- Pt$_3$LiPd (P2$_1$/m, No. 11): SCAN density of states within about 0.4 eV of the Fermi energy 0.770 states/eV per atom
- MnFeTi2O6 (R3), at 3 GPa: PBEsol cell parameter a 5.009 Å, length of lattice vector c 13.75 Å, ρ 5.043 g/cm3, nearest-neighbor distance averaged over all atoms 1.915 Å, minimum first-shell coordination distance d$_{min}$ of Fe 2.009 Å, longest Fe–X distance (X = first-shell neighbor) 2.116 Å
- CaCd$_2$As$_2$ (P$\bar{3}$m1, No. 164): PBEsol ρ 5.857 g/cm3, nearest-neighbor distance averaged over all atoms 2.761 Å, cell parameter a 4.378 Å, length of lattice vector c 7.085 Å, mean distance d$_{avg}$ of the 7 nearest atoms from the As site 2.855 Å [measured: density = 5.74 g/cm³ (CaAl2Si2 type, X-ray density, X-ray diffraction), a = 4.391, c = 7.184 Å (CaAl2Si2 type, X-ray diffraction)]
- InGaAlAs3 (P3m1): PBE softest optical mode frequency at q = 0 (negative if unstable) 51.52 1/cm
- CuO (P4$_2$/mmc, No. 131), -1% uniaxial strain along [110]: AM05 cell volume per atom 10.8 Å³/atom [measured: unstrained CuO (C2/c): volume = 10.13 Å³/atom (diffraction)]
- NaLi$_2$CuTiSe$_4$ (P$\bar{4}$2m, No. 111): PBEsol electron effective mass m* 1.11 m_0
- NbO$_2$ (P6$_3$/mmc, No. 194): r2SCAN+D3(BJ)-ATM cell volume per atom 12.4 Å³/atom [measured: NbO2 (I41/a): volume = 11.72 Å³/atom (diffraction)]
- Zr2TiVSi4 (Pmm2), at 9 GPa: r2SCAN cell volume per atom 15.3 Å³/atom
- Ga$_2$AlAs$_3$ (P6$_3$mc, No. 186): PBEsol hole effective mass (harmonic mean over directions) 0.134 m_0
- YCI, atomically thin sheet, +1.2% biaxial strain in its plane: PBE electron work function 4.43 eV
- rhombohedral BiFeO$_3$ (R3c, No. 161), +3% biaxial strain in the (0001) plane: PBEsol cell volume per atom 12.5 Å³/atom [measured: unstrained BiFeO3 (R3c): volume = 12.36 Å³/atom (296 K, diffraction)]
- CaMgAsI (Pmm2, No. 25), +3% biaxial strain in the (001) plane: PBEsol E(ε) − E(0) 5.168 meV per atom, average in-plane normal stress (+ tensile, − compressive) 0.757 GPa
- SiO$_2$ (Ima2, No. 46): optB88-vdW calculated lowest direct bandgap 6.481 eV [measured: SiO2 (P42/mnm): optical gap = 8.75 eV (single crystal, 290 K, optical absorption threshold)]
- LiNi$_2$BiO$_4$ (C2/m, No. 12): PBE+U E$_{form}$ -1.39 eV atom⁻¹
- In$_4$GaP$_3$As$_2$ (R3m, No. 160), +2.4% biaxial strain in the (0001) plane, other dimensions held: PBE+D3 E(ε) − E(0) 12.75 meV per atom, average in-plane normal stress (+ tensile, − compressive) 3.032 GPa
- HfN (F-43m): PW91 cell volume per atom 14.8 Å³/atom [measured: HfN (Fm-3m): volume = 11.53 Å³/atom (diffraction)]